Computed values

trigonal As2 Cr1 Mn1 in P-3m1 by r2SCAN => formation energy per atom -0.43 eV per atom
hexagonal B2 Li1 O6 Sb1 in P63/m by PBEsol => total magnetic moment per atom 0.00 μ_B/atom
tetragonal Co2 Ga2 Th1 in I4/mmm by r2SCAN => V/N 17.2 A^3/atom
Fe2P2O7 in P-1 by r2SCAN+U => density 3.85 g/cc, energy relative to competing phases -16 meV/atom
rhombohedral Nb1 Zn1 in R-3m by r2SCAN+rVV10 => density 8.48 g/cc, energy relative to competing phases -4 meV/atom, cohesive energy per atom 4.43 eV per atom, electronic DOS g(E_F) 0.48 per eV per atom
AgCuI2 in P-4m2 by HSE06 => computed smallest direct gap 2.43 eV
BAsO3 in R3c by r2SCAN+rVV10 => total magnetic moment per atom 0.00 μ_B/atom
tetragonal Ni1 Pd3 Zn1 in P4/nmm, double counting: following, kelvin: 600 by PBEsol+DMFT at 600 K, paramagnetic => paramagnetic DMFT band gap 0.0 eV
TaVCN in R3m by r2SCAN => B_0 304 GPa
tetragonal Br2 Cd1 I1 Tl1 in I4/mcm by r2SCAN+rVV10 => formation energy per atom -0.88 eV per atom
tetragonal Mg1 Te4 Zn3 in I-42m by DD-r2SCANH with spin-orbit coupling => computed VBM–CBM gap 2.53 eV; vs experiment: Mg1 Te4 Zn3 (alloy, F-43m): band gap 2.4 eV (UV-vis-NIR transmittance)
K2CuMnCl6 in P4/mnc by r2SCAN+U+rVV10 => formation energy per atom -1.63 eV per atom